Computed values

Q: What does r2SCAN meta-GGA give for a substitutional Zr impurity at the Ir site (Zr_{Ir}) in D019 MoIr3 (8.33% Zr substitution)?
A: The electronic density of states near the Fermi level (within about 0.4 eV) is 0.655 states/eV per atom.

Q: What does r2SCAN meta-GGA give for a substitutional Pd impurity at the Ir site (Pd_{Ir}) in pyrite-type IrO2 (on 1 of 16 sublattice sites)?
A: The electronic density of states near the Fermi level (within about 0.4 eV) is 0.600 states/eV per atom.

Task: estimate the v2-sregTM result for MgRh6Si4 [No. 187].
Answer: electronic density of states near the Fermi level (within about 0.4 eV) 0.385 states/eV per atom

Task: estimate the HSE06 hybrid DFT result for Ge substituting for As (site 3 of 3) in Ba2Au3CuAs4 [C222] (1 in 12).
Answer: electronic density of states near the Fermi level (within about 0.4 eV) 0.296 states/eV per atom

Q: What does DFT (PBEsol) give for Pd3C [P6322]?
A: The electronic density of states near the Fermi level (within about 0.4 eV) is 0.433 states/eV per atom, the G_H is 64.23 GPa, the modulus of elasticity (Hill average) is 175.1 GPa, the C11 is 289.8 GPa, the C12 is 179.9 GPa and the C13 is 171.6 GPa.

Q: What does DFT (PBEsol) give for Y3Ag2Al [P4/mmm]?
A: The electronic density of states near the Fermi level (within about 0.4 eV) is 0.755 states/eV per atom.

Q: What does SG4 give for NbWS4 [No. 1]?
A: The electronic density of states near the Fermi level (within about 0.4 eV) is 0.458 states/eV per atom.

Q: What does r²SCAN+D3(BJ) give for Pt2SnBi [P-6m2]?
A: The electronic density of states near the Fermi level (within about 0.4 eV) is 0.396 states/eV per atom.

Q: What does r²SCAN+D3(BJ) give for paramelaconite (Cu4O3)?
A: The electronic density of states near the Fermi level (within about 0.4 eV) is 0.164 states/eV per atom, the spin polarization ratio near the Fermi energy is -8.07 % and the largest single-site spin moment (m_max) is 0.628 μ_B.
Measurements on it find an ordered moment of 0.46 μB (for Cu, on Cu²⁺, the only magnetic site, by neutron diffraction, on a natural single crystal).

Q: What does r2SCAN meta-GGA give for a substitutional Mo impurity at the Ti site (Mo_{Ti}) in TiNb6Ga [No. 38] (on 1 of 4 sublattice sites)?
A: The electronic density of states near the Fermi level (within about 0.4 eV) is 0.973 states/eV per atom.

Task: estimate the MS2 result for Co2Ni2IrAl5 [No. 12].
Answer: electronic density of states near the Fermi level (within about 0.4 eV) 0.457 states/eV per atom

Q: What does r2SCAN meta-GGA give for Sr2CaNbO6 [No. 14]?
A: The electronic density of states near the Fermi level (within about 0.4 eV) is 0.973 states/eV per atom.

Task: estimate the r2SCAN meta-GGA result for ZrSe [No. 194].
Answer: electronic density of states near the Fermi level (within about 0.4 eV) 0.373 states/eV per atom

Task: estimate the r2SCAN meta-GGA result for Mg substituting for Cu (next to 3 Ag and 9 Cu) in Co2AgCu [P3m1] (11.1% Mg).
Answer: electronic density of states near the Fermi level (within about 0.4 eV) 0.633 states/eV per atom, spin polarization ratio near the Fermi energy -58.04 %, net spin magnetic moment per cell 32.94 μ_B and largest single-site spin moment (m_max) 2.029 μ_B

Task: estimate the r2SCAN meta-GGA result for a substitutional Zr impurity at the Co site (Zr_{Co}) in Co2B [No. 140] (on 1 of 16 sublattice sites).
Answer: electronic density of states near the Fermi level (within about 0.4 eV) 0.638 states/eV per atom, spin polarization ratio near the Fermi energy -50.53 %, net spin magnetic moment per cell 17.02 μ_B and largest single-site spin moment (m_max) 1.637 μ_B

Q: What does r²SCAN+SOC give for a neutral vacant vanadium site (Va_{V}) in VHfNbC3 [No. 156] (24 atoms per supercell) (remark: doubtful: the average over energy may be far from the value at the Fermi level itself, and can even change the other way)?
A: The electronic density of states near the Fermi level (within about 0.4 eV) is 0.299 states/eV per atom.

Q: What does r2SCAN meta-GGA give for GdIr2 [Fd-3m]?
A: The electronic density of states near the Fermi level (within about 0.4 eV) is 0.717 states/eV per atom, the spin polarization ratio near the Fermi energy is 12.34 % and the largest single-site spin moment (m_max) is 6.846 μ_B.

Q: What does r2SCAN meta-GGA give for a substitutional Cu impurity at the Co site (Cu_{Co}) in ScCoIn5 [No. 123] (on 1 of 4 sublattice sites)?
A: The electronic density of states near the Fermi level (within about 0.4 eV) is 0.410 states/eV per atom.

Task: estimate the r²SCAN+rVV10 result for CoPdNi2 [P-6m2].
Answer: electronic density of states near the Fermi level (within about 0.4 eV) 1.056 states/eV per atom, spin polarization ratio near the Fermi energy -68.16 % and largest single-site spin moment (m_max) 2.087 μ_B

Task: estimate the r2SCAN meta-GGA result for a substitutional Al impurity at the Si site (Al_{Si}) in B20 NiSi (on 1 of 16 sublattice sites) (remark: doubtful: the average over energy may be far from the value at the Fermi level itself, and can even change the other way).
Answer: electronic density of states near the Fermi level (within about 0.4 eV) 0.305 states/eV per atom

Task: estimate the DFT (PBEsol) result for TiV3N2 [No. 74].
Answer: electronic density of states near the Fermi level (within about 0.4 eV) 0.811 states/eV per atom

Q: What does TPSS give for a substitutional Cd impurity at the Al site (Cd_{Al}) in BaAgAlH6 [No. 216] (on 1 of 4 sublattice sites)?
A: The electronic density of states near the Fermi level (within about 0.4 eV) is 0.075 states/eV per atom.

Task: estimate the r2SCAN meta-GGA result for UV2O6 [No. 162] (remark: doubtful).
Answer: electronic density of states near the Fermi level (within about 0.4 eV) 0.600 states/eV per atom and spin polarization ratio near the Fermi energy 98.27 %

Task: estimate the r2SCAN meta-GGA result for a substitutional Ni impurity at the Pt site (Ni_{Pt}) in Ca2Pt2In [No. 15] (8.33% Ni substitution).
Answer: electronic density of states near the Fermi level (within about 0.4 eV) 0.372 states/eV per atom